First-principles data

| crystal | case | method | calculated VBM–CBM gap [eV] | lab value |
|---|---|---|---|---|
| orthorhombic CrAg2O4 | structure relaxed at the r²SCAN level | HSE06 | 2.5 | optical gap 1.8 eV (at room temperature, by optical absorption, on a single crystal) |